## Bi5S4SbTe5 in P3m1, No. 156, under biaxial strain of +2% in the (0001) plane, other dimensions fixed
rev-vdW-DF2 results
energy difference ΔE with respect to the unstrained lattice: 7.118 meV per atom
average of the two in-plane principal stresses (tension taken as positive): 1.841 GPa

## C5FeS5 in C2/c, No. 15
rVV10 results
cell volume per atom: 22.2 Å^3/atom

## CuGaO6Si2 in R3, No. 146, under 10 GPa
r²SCAN results
cell volume per atom: 8.5 Å^3/atom

## V3In in P4/mmm, on the lattice of Nb3In
HISS results
compression modulus: 34 GPa

## KVO2 in C2/m
r²SCAN results
magnetic moment: 0.00 μB/atom

## CsMgNaPb in Ama2, No. 40, uniaxial [001] strain of +1.5%, laterally clamped
r²SCAN results
calculated band-gap energy: 0.00 eV

## FeCo4Zn in C2/m
MACE-MPA-0 (machine-learned potential) results
remark: without LO-TO splitting
ω_max(Γ): 249 cm-1

## D019 Ni3Sn, +3% uniaxial deformation along [11-20]
PET-MAD-S 1.6 (machine-learned potential) results
cell volume per atom: 12.7 Å^3/atom
experiment: unstrained Ni3Sn (P63/mmc): volume 12.89 Å³/atom (diffraction)

## O4Ru in C2/c, No. 15, under biaxial strain of +2% in the (001) plane, other dimensions fixed
BEEF-vdW results
remark: doubtful
directional harmonic mean hole mass ⟨1/m_h*⟩⁻¹: 5.856 m_e

## In2O4Sr3Te2 in R-3m, No. 166, under 3 GPa
HSE06+D3(BJ) results
remark: doubtful: it relaxed to a cell whose proportions differ from the given one's by over 8%
cell volume per atom: 18.5 Å^3/atom

## Ca3CuN2O in P4/mmm, No. 123, uniaxial [001] strain of +3%, laterally clamped
GGA-PBEsol results
D(E) averaged from about 0.2 eV below to about 0.2 eV above E_F: 0.540 states/eV per atom
energy difference ΔE with respect to the unstrained lattice: 8.963 meV per atom
σ (uniaxial, tension positive): 6.171 GPa

## YGa3 in Pm-3m, -1% biaxial strain in the (001) plane
GGA-PBEsol results
remark: without LO-TO splitting
ω_max(Γ): 219 cm-1